DFT results

LiKTe (No. 129), uniaxially strained by -1% along [001] by DFT (PBEsol) → energy relative to the unstrained cell 0.304 meV/atom, uniaxial stress, positive in tension -0.241 GPa
BaHgO2 (R-3m) by PBE0@PBE → theoretical smallest direct gap 4.919 eV
germanium, biaxial ε∥ = -0.75%, (001) plane by LAK → volume 24.0 Å³ per atom [experimental value: unstrained Ge (Fd-3m): volume = 22.64 Å³/atom (298 K, diffraction)]
AuInAg2 (No. 123) by DFT (PBEsol) → energy of formation -0.11 eV per atom